DFT results

## NiZrF7 in P21/c
r2SCAN+U+rVV10 results
remark: the magnetic order is undecided
largest atomic moment: 0.95 μB
magnetisation: 0.11 T
lead of parallel spins over the best other order: 0.0 meV per magnetic atom

## nickel cobalt sulfide Ni₃Co₆S₈ in R3m, rhombohedral
r2SCAN+rVV10 results
formation energy: -0.46 eV/atom

## RuB2 in Pmmn
anisotropic Eliashberg theory in r2SCAN results
superconducting temperature by anisotropic Eliashberg theory in r2SCAN: 1.3 K
measured: superconducting temperature 1.5 K (by magnetic susceptibility, on a polycrystal)

## sodium lithium nickel nitride NaLi₆Ni₂N₃ in P3̄m1, trigonal
r2SCAN results
theoretical band gap: 0.06 eV

## zinc indium nitride Zn₃InN₃ in Cmc2₁, orthorhombic
r2SCAN results
formation energy: -0.04 eV/atom

## BaZnTi2N4 in R-3m
r2SCAN results
volume: 11.7 Å³/atom

## manganese hafnium tantalum nitride MnHf₂TaN₅ in Cm, monoclinic
r2SCAN results
volume: 12.6 Å³/atom

## LiMoO₄Si in Pnma, orthorhombic
r2SCAN+U results
net magnetic moment: 0.00 μB/atom

## VNiSi in P-62m
r2SCAN results
formation energy: -0.62 eV/atom

## lithium yttrium vanadium oxide LiYVO₄ in Pnma, orthorhombic
r2SCAN+U results
shear modulus: 42 GPa
Young's modulus: 107 GPa

## KS₂Sb in C2/c, monoclinic
r2SCAN+rVV10 results
shear modulus: 9 GPa
Young's modulus: 24 GPa

## cesium magnesium germanide Cs₂MgGe₄ in Pccn, orthorhombic
r2SCAN results
net magnetic moment: 0.00 μB/atom

## zirconium rhenium nitride ZrReN₂ in Pnma, orthorhombic, (010) slab
PBEsol results
work function: 3.71 eV

## C₂Ca₂CrN₂Zr in P6₃/mmc, hexagonal
r2SCAN results
shear modulus: 117 GPa
Young's modulus: 281 GPa

## cobalt copper carbide Co₄CuC₄ in P3̄m1, trigonal
r2SCAN results
remark: the magnetic order is undecided
largest atomic moment: 0.75 μB
magnetisation: 0.00 T
size of the spin polarisation at Fermi level: 0.00 %
lead of parallel spins over the best other order: -1 meV per magnetic atom

## InIrO in P-1
r2SCAN results
net magnetic moment: 0.00 μB/atom